Simulation summary

## SnTiBr6 [C2/m, #12], using the SnZrBr6 cell parameters
TASK results
theoretical smallest direct gap: 1.342 eV

## C14H24Ge2 [C2/m, #12]
DSH results
theoretical smallest direct gap: 7.780 eV

## silver dicyanamide [Pnma, #62], P = 2 GPa
r²SCAN results
theoretical smallest direct gap: 3.786 eV

## Sn3Si2GeN8 [Cm], at 5 GPa
HSE06 results
theoretical smallest direct gap: 2.545 eV
hole mass (harmonic mean over directions): 0.695 m_e

## SnGe3Se3Te [Pm, #6]
r2SCAN+rVV10 results
theoretical smallest direct gap: 0.795 eV

## CO2 [Pnma], at 3 GPa
DD-RSH-CAM results
theoretical smallest direct gap: 12.27 eV

## Al2TeO6 [P-31m, #162], +3% biaxial strain parallel to (11-20)
HSE06 results
theoretical smallest direct gap: 3.281 eV
hole mass (harmonic mean over directions): 0.969 m_e
energy relative to the unstrained cell: 24.30 meV/atom
mean in-plane stress, positive in tension: 13.73 GPa

## YCuSnS3 [P21/m, #11], +1.5% biaxial strain parallel to (001)
HSE06 results
theoretical smallest direct gap: 2.323 eV
energy relative to the unstrained cell: 2.440 meV/atom
mean in-plane stress, positive in tension: 1.154 GPa

## antimony telluride [Fmm2, #42]
HSE06+D3(BJ) results
theoretical smallest direct gap: 0.351 eV

## C4H6N2Te2Ge [Pmmn], at 1 GPa
CAM-B3LYP+SOC results
theoretical smallest direct gap: 5.917 eV

## oxygen difluoride [Pnma, #62], P = 2 GPa
mTASK results
theoretical smallest direct gap: 4.351 eV

## LaLu2TaO7 [Cmcm, #63], under biaxial strain of +1.5% in the (001) plane, other dimensions fixed
HSE06 results
theoretical smallest direct gap: 5.332 eV
median energy of the optical transitions: 10.34 eV

## α-lead(II) oxide [P4/nmm, #129], uniaxially strained by -1% along [110]
PBE0-1/3 results
theoretical smallest direct gap: 4.439 eV
observed: unstrained PbO (P4/nmm): smallest direct gap 2.84 eV (300 K, optical absorption)

## KPH [P1, #1], uniaxially strained by +3% along [100]
GW (G0W0 from r2SCAN) results
theoretical smallest direct gap: 3.904 eV

## SiSb4Te7 [P-3m1, #164], +1.2% biaxial strain parallel to (0001)
r²SCAN results
theoretical smallest direct gap: 0.271 eV

## BaPbHgO2Br2 [Cm]
HLE17 results
theoretical smallest direct gap: 3.558 eV

## alpha-magnesium sesquicarbide
r2SCAN+rVV10 results
theoretical smallest direct gap: 2.955 eV

## Al7As3Sb4 [R3, #146], using the Ga7As3Sb4 cell parameters
HSE06 results
theoretical smallest direct gap: 2.363 eV

## Hf3S5Te [P3m1, #156], +3.6% biaxial strain parallel to (0001)
HSEsol results
theoretical smallest direct gap: 0.712 eV

## C14H12N2O4 [P-1, #2]
LDA results
theoretical smallest direct gap: 2.793 eV

## HfPt2Se6 [C2/m, #12]
HSE12s results
theoretical smallest direct gap: 1.459 eV

## Ga3BN3P [Cm, #8]
HSE06 results
remark: doubtful
theoretical smallest direct gap: 0.611 eV

## CBr3F [Pnma]
HSE06+D3(BJ) results
theoretical smallest direct gap: 4.670 eV

## yttrium gallium garnet (Y3Ga5O12)
HSE06 results
theoretical smallest direct gap: 5.359 eV
observed: band gap 6.6 eV (garnet, 298 K)

## C24H16 [P21, #4], P = 4 GPa
HSE06+D3(BJ) results
theoretical smallest direct gap: 1.076 eV
hole mass (harmonic mean over directions): 1.576 m_e
observed: C24H16 (P21): optical gap 2.21 eV (film, UV-vis absorption onset)

## SnGeO4 [P21/c]
PBEsol results
theoretical smallest direct gap: 1.028 eV

## In3AlGaPAs4 [C2, #5], -4.5% biaxial strain parallel to (100)
PBE0-1/3 results
theoretical smallest direct gap: 2.226 eV

## CrAl [Fd-3m]
GW (G0W0 from HSE06) results
theoretical smallest direct gap: 1.466 eV

## C28H20N2O2S2 [P21/c, #14], P = 1 GPa
PBEsol+D3(BJ) results
theoretical smallest direct gap: 1.285 eV

## LiAgCrO4 [I-4], +3.6% uniaxial strain along [001], other dimensions held
GW (G0W0 from HSE06) results
theoretical smallest direct gap: 4.885 eV
median energy of the optical transitions: 8.607 eV

## C26H16Se2 [P21/c]
vdW-DF2 results
theoretical smallest direct gap: 2.116 eV

## CuZnHgBSe4 [I-4, #82], ε = +1% along [100], all other strain components zero
HSE06 results
theoretical smallest direct gap: 1.254 eV
hole mass (harmonic mean over directions): 0.305 m_e